Calculated properties

[HSEsol] NaAcS2 in I41/amd: cell volume per atom = 27.1 Å³/atom
[HSE] FeCrO3 in R3c: cell volume per atom = 9.8 Å³/atom
[r²SCAN] TiC in P63/mmc: cell volume per atom = 10.7 Å³/atom; vs measured: TiC (Fm-3m): volume 10.13 Å³/atom (diffraction)
[r²SCAN] barium magnesium tantalate (Ba3MgTa2O9) in P-3m1: cell volume per atom = 13.7 Å³/atom; vs measured: volume 13.65 Å³/atom (diffraction)
[r2SCAN+rVV10] sodium tantalum chloride (NaTaCl6) in P312: cell volume per atom = 27.0 Å³/atom; vs measured: NaTaCl6 (P21/c): volume 26.33 Å³/atom (diffraction)
[r²SCAN] Lu2Ag2CdS5 in C2/m: cell volume per atom = 20.7 Å³/atom
[r²SCAN] EuSbO4 in C2/c: cell volume per atom = 12.6 Å³/atom
[GGA-PBE] Cs2SrBi3 in P63/mmc: cell volume per atom = 41.8 Å³/atom
[GGA-PBE] CsInSnS4 in P-1: cell volume per atom = 30.4 Å³/atom
[r²SCAN] KMnCrTe2 in Cccm: cell volume per atom = 29.0 Å³/atom
[r2SCAN+U] Sr2GaO2(BO3) in C2: cell volume per atom = 11.9 Å³/atom
[HSE] Ba2AcSbO6 in R-3: cell volume per atom = 16.6 Å³/atom
[GGA-PBEsol] Nd(OH)3·H2O in Pnma: cell volume per atom = 9.0 Å³/atom
[GGA-PBE] L-Mg2NF: cell volume per atom = 11.3 Å³/atom; vs measured: volume 11.00 Å³/atom (diffraction)
[r²SCAN] Mg2InO2(BO3) in P2/m: cell volume per atom = 10.4 Å³/atom
[r2SCAN+rVV10] double perovskite Ca2MnReO6 in P21/c: cell volume per atom = 11.5 Å³/atom
[r²SCAN] ScVNi2H6 in Amm2: cell volume per atom = 7.1 Å³/atom
[r2SCAN+D4] 2H-molybdenum ditelluride: cell volume per atom = 25.9 Å³/atom; vs measured: volume 24.96 Å³/atom (diffraction)
[GGA-PBEsol] Ti2Co in I4/mcm: cell volume per atom = 14.3 Å³/atom; vs measured: Ti2Co (Fd-3m): volume 12.70 Å³/atom (diffraction)
[r²SCAN] CaLaNi2Sb2 in P63/mmc: cell volume per atom = 23.3 Å³/atom
[r²SCAN] Ca2Ni2CuSi4 in Cmcm: cell volume per atom = 15.9 Å³/atom
[r2SCAN+rVV10] RbIn3S4 in I422: cell volume per atom = 25.7 Å³/atom
[r²SCAN] CsTl4 in I4/mmm: cell volume per atom = 36.7 Å³/atom
[r2SCAN+U] GdVO3 in Pnma: cell volume per atom = 11.5 Å³/atom